Calculated properties

[HSE06] ScRu₃C (scandium ruthenium carbide) (Pm-3m, #221): volume = 13.1 Å³/atom
[r2SCAN] Al₃PAsSb (C222₁, #20), at a pressure of 3 GPa: volume = 23.1 Å³/atom
[WC] CuF3 (R-3c), -2.4% biaxial strain in the (10-10) plane: volume = 10.8 Å³/atom
[PBEsol] β-cristobalite SiO2 (I-42d): volume = 15.3 Å³/atom; vs observed: SiO2 (P3221): volume 12.55 Å³/atom (diffraction)
[HSE06] Ta2AlW6Ti3 (Imm2): volume = 16.3 Å³/atom
[r2SCAN] CdBe4SSe4 (I-4m2): volume = 18.6 Å³/atom
[PBEsol] Ta-V-Pt compound TaVPt₂ (P4/mmm, #123): volume = 14.8 Å³/atom
[r2SCAN+D3(BJ)-ATM] Ba3Lu2O7 (I4/mmm), +2% biaxial strain in the (110) plane: volume = 17.0 Å³/atom
[MACE-MPA-0 (machine-learned potential)] SrCuInS3 (Cmcm): volume = 21.2 Å³/atom
[MACE-MPA-0+D3(BJ) (machine-learned potential)] Na5Li3S4 (Pm): volume = 18.1 Å³/atom
[r2SCAN] PtAl3 (P-3m1): volume = 15.6 Å³/atom
[HSE06] zircon-type ScVO₄, at a pressure of 2 GPa: volume = 11.5 Å³/atom; vs observed: ScVO4 (I41/amd) at ambient pressure: volume 11.79 Å³/atom (296 K, diffraction)
[PBEsol] CsRbMgSe2 (I-4m2): volume = 36.3 Å³/atom
[LDA] Pb₂Hg₂Se₃Te (P3m1, #156): volume = 33.1 Å³/atom
[r2SCAN-L] Ti₂Fe₃P₂ (titanium iron phosphide) (R3m, #160): volume = 12.0 Å³/atom
[LDA] Ti₇NbC₄ (titanium niobium carbide) (R3m, #160): volume = 12.8 Å³/atom
[PET-OMat-S (machine-learned potential)] Ni₅GeSi (P4/mmm, #123): volume = 11.8 Å³/atom
[MS1] Mg₆TiO₈ (magnesium titanium oxide) (Fm-3m, #225): volume = 10.1 Å³/atom
[r2SCAN+SOC] ZrV₂C (zirconium vanadium carbide) (Cmcm, #63): volume = 12.8 Å³/atom
[r2SCAN+rVV10] Co (Pm-3n, #223): volume = 10.8 Å³/atom; vs observed: Co (Fm-3m): volume 11.13 Å³/atom (291 K, diffraction)
[PBEsol] Nb6Mo (C2/m): volume = 17.1 Å³/atom
[mBEEF] BeCd₂Te₃ (beryllium cadmium telluride) (P3m1, #156), -1.2% biaxial strain parallel to (0001): volume = 30.3 Å³/atom
[r2SCAN+rVV10+SOC] Au-Cd compound Au₃Cd (Pm-3m, #221): volume = 17.6 Å³/atom; vs observed: Au3Cd (P4/mmm): volume 17.46 Å³/atom (diffraction)
[PET-OMat-S (machine-learned potential)] GaAl2InAs2PSb (Pm): volume = 25.9 Å³/atom
[r2SCAN+rVV10+SOC] AgCuHgSnTe4 (I-4), at 8 GPa: volume = 27.8 Å³/atom
[EAM (force field)] TaMo7 (Cmmm): volume = 15.9 Å³/atom
[r2SCAN+SOC] NbCr₂C₂ (niobium chromium carbide) (R-3m, #166), +1.5% uniaxial deformation along [1-100]: volume = 10.6 Å³/atom
[PBEsol] Pb₂Zn₃Se₃Te₂ (R3m, #160): volume = 29.9 Å³/atom
[PBEsol] Na3SrCa2AsSb2 (Amm2): volume = 27.7 Å³/atom
[PET-OMAD-S (machine-learned potential)] In3AlAs2P2 (Fmm2): volume = 25.3 Å³/atom
[mBEEF] Sn₂SeS₃ (R-3m, #166): volume = 24.9 Å³/atom
[HSE06] Ga₂AlNAs₂ (I-4m2, #119): volume = 18.4 Å³/atom